Computed values

vdW-DF-cx predicts that C2HgN2O2 (space group Cmce, No. 64) has a volume of 14.9 Å^3/atom.
r2SCAN+rVV10 gives Zr3TaSe8 (space group P-3m1, No. 164) a theoretical E_gap of 0.00 eV.
DFT-r2SCAN gives CuInTe2 (space group I-42d, No. 122) (biaxially strained by -1% in the (001) plane) a theoretical E_gap of 0.43 eV. Experimentally, unstrained CuInTe2 (I-42d) has a band gap of 0.95 eV.
DFT-PBEsol predicts that AuInGeSe2S2 (space group C2) (+0.8% uniaxial strain along [100]) (remark: doubtful) has a mh* (harmonic average over directions) of 0.204 m_0.